First-principles data

tetragonal Ta2CuAl in I4/mmm, no. 139 was studied in r2SCAN, where its mass per unit volume equals 12.02 g/cm3, its mean NN distance equals 2.792 angstrom, its lattice parameter a equals 3.949 angstrom, its lattice parameter c equals 8.019 angstrom and its average distance from the Cu site to its 12 nearest neighbors equals 2.807 angstrom. hexagonal Ba2Zn2SnAs in P-6m2, no. 187 was studied in HSE06, where its calculated band gap equals 0.0 eV. Within PBEsol, gamma-magnesium orthogermanate is found to have a wavenumber of the lowest-lying optical phonon at the Brillouin zone centre (negative if imaginary) of 204.2 cm-1. orthorhombic CsMgAuSe2 in Cmme, no. 67 (on the lattice of CsMgAuTe2) was studied in DD-PBE0, where its calculated band gap equals 3.4 eV. Within r2SCAN, orthorhombic NiAsSe in Pmn21, no. 31 is found to have a heat of formation of -0.3 eV atom⁻¹. Within vdW-DF-cx, antiperovskite Co3InN (remark: doubtful: it includes the strain energy of another functional's geometry) is found to have a heat of formation of -0.2 eV atom⁻¹. Within PBEsol, tetragonal LaAuZnGa2 in I-4m2, no. 119 is found to have a second-order elastic constant C33 of 143.9 GPa, a second-order elastic constant C44 of 45.89 GPa, an orientationally averaged unscreened plasma frequency of 5.395 eV, a bare in-plane plasma frequency ω_p,ab of 5.119 eV, a c-axis Drude plasma frequency of 5.907 eV and a ρ_0λ averaged over transport directions of 13.87 10⁻¹⁶ Ω m². Within PBEsol, hexagonal lead telluride in P63/mmc, no. 194 is found to have an average volume per atom of 34 A^3/atom. When PbTe (Fm-3m) is measured, the volume is 29.18 Å³/atom (diffraction). rhombohedral Cd4SSe2Te in R3m, no. 160 was studied in PET-OMAD-S (machine-learned potential) (remark: without LO-TO splitting), where its highest phonon wavenumber at q = 0 (without LO–TO splitting) equals 208 cm-1. cubic LiTaRuPb in F-43m, no. 216 was studied in PBEsol, where its bulk modulus B_0 equals 162 GPa. Mg5S4Te in I-4m2 (-2% biaxial strain in the (001) plane) was studied in r2SCAN, where its lattice parameter a equals 4.058 angstrom, its lattice parameter c equals 29.55 angstrom, its mass per unit volume equals 2.576 g/cm3, its mean NN distance equals 2.487 angstrom, its shortest S–neighbor distance in the first coordination shell equals 2.458 angstrom and its longest S–neighbour distance in the first coordination sphere equals 2.468 angstrom. rhombohedral ordered CGe0.5Si3.5 in R3m, no. 160 was studied in PBEsol (remark: without LO-TO splitting), where its highest phonon wavenumber at q = 0 (without LO–TO splitting) equals 716 cm-1. Within r2SCAN, Na4Sn2Se3STe2 in P1 is found to have a bulk modulus B_0 of 21 GPa. cubic MgPt6Pd in Fm-3m, no. 225 was studied in r2SCAN, where its electron-phonon coupling parameter equals 0.405 and its electron mean free path λ (300 K) equals 8.525 nm. Within PBEsol, orthorhombic PdAu5 in Cmmm, no. 65 (on the lattice of NiAu5) is found to have a DOS near E_F (about ±0.2 eV) of 0.320 states/eV per atom. trigonal Al4P2AsSb in P3m1, no. 156 was studied in r2SCAN (remark: doubtful), where its c-axis phonon thermal conductivity κ_ph at T = 300 K equals 21.60 W/m·K.